First-principles data

[r2SCAN] Pd-Sn compound Pd2Sn3 (space group P6_3/mmc, hexagonal), (10-11) surface: vacuum work function = 4.40 eV
[r2SCAN+rVV10] V2Ga5 (space group P4/mbm): largest atom-resolved magnetic moment = 1.70 μ_B, μ0M = 0.00 T, absolute DOS spin polarization at EF = 0.00 %, ferromagnetic stabilization energy relative to the lowest competing magnetic order = -113 meV per magnetic atom
[HSE06] sodium silver aluminum oxide (NaAgAl2O4) (space group Pc, monoclinic): theoretical band-gap energy = 3.25 eV
[r2SCAN] palladium tantalum sulfide (PdTa4S8) (space group P6_3/mmc, hexagonal): compression modulus = 80 GPa
[r2SCAN+U+rVV10] Sr5CuO3(O2)3 (space group P2/m, monoclinic): formation enthalpy = -2.24 eV atom⁻¹
[r2SCAN] lanthanum cobalt silicide (La2Co9Si) (space group Immm, orthorhombic): formation enthalpy = -0.05 eV atom⁻¹
[r2SCAN] terbium indium silicide (Tb6InSi2) (space group Immm, orthorhombic): lowest E_f (antisite pair) = 0.97 eV
[r2SCAN] lanthanum rhodium silicide (LaRh2Si2) (space group I4/mmm, tetragonal): mass density = 7.55 g/cm³, signed distance to the hull of all other phases (positive above) = -61 meV/atom, E_coh = 5.96 eV atom⁻¹, DOS at the Fermi level = 0.50 per eV per atom
[r2SCAN+rVV10] perovskite cesium cadmium fluoride: mass density = 5.70 g/cm³, signed distance to the hull of all other phases (positive above) = -18 meV/atom, E_coh = 3.73 eV atom⁻¹; vs experiment: density = 5.639 g/cm³ (perovskite (cubic), 298 K, X-ray)
[r2SCAN] gold hafnium zirconium nitride (Au2Hf3Zr4N6) (space group I4mm, tetragonal): formation enthalpy = -1.51 eV atom⁻¹
[r2SCAN] BaY5Sb2Te4 (space group P4/mmm, tetragonal): mean atomic volume = 31.6 Å³ per atom
[r2SCAN] magnesium phosphide (MgP2) (space group Pna2_1, orthorhombic): formation enthalpy = -0.48 eV atom⁻¹
[r2SCAN] gallium hafnium tantalum oxide (GaHf2TaO8) (space group Imm2, orthorhombic): magnetization M = 0.00 Bohr magnetons per atom
[r2SCAN] Al38VN39 (space group P31m): theoretical band-gap energy = 1.10 eV
[PBEsol] Ti-Nb-Pt compound Ti4Nb4Pt9 (space group I4mm, tetragonal): mass density = 14.73 g/cm³, signed distance to the hull of all other phases (positive above) = 42 meV/atom, DOS at the Fermi level = 0.86 per eV per atom
[r2SCANh] rock-salt strontium oxide: mean atomic volume = 17.1 Å³ per atom; vs experiment: volume = 14.99 Å³/atom (diffraction)
[HSE06] SrCaMg4N4 (space group P21/m): theoretical band-gap energy = 3.07 eV
[r2SCAN] lanthanum oxide (La2O) (space group P4/mmm, tetragonal), (0 0 1) surface: surface formation energy = 0.77 J m-2
[TASK] calcium neodymium gallium oxide (CaNd2Ga2O7) (space group Cc, monoclinic) (remark: 4f levels left out): theoretical Eg^dir − Eg (TASK) = 0.00 eV
[an optimally tuned hybrid with spin-orbit coupling] SrSi4O9 (space group P2_1, monoclinic): theoretical band-gap energy = 8.69 eV
[HSE06] gallium tungsten selenide (Ga3W2Se7) (space group P-6, hexagonal): theoretical minimum direct band gap = 1.89 eV, theoretical SOC-corrected band gap = 1.53 eV
[r2SCAN] Sn4SbTe2(0001) (space group R-3m, rhombohedral): vacuum work function = 5.10 eV
[r2SCAN] hafnium niobium gallium germanide (Hf3NbGaGe7) (space group Imm2, orthorhombic): shear modulus = 80 GPa, Young's modulus of elasticity = 198 GPa
[r2SCAN+rVV10] Tl2Ga2SiSe6 (space group I4/mcm): shear modulus = 15 GPa, Young's modulus of elasticity = 37 GPa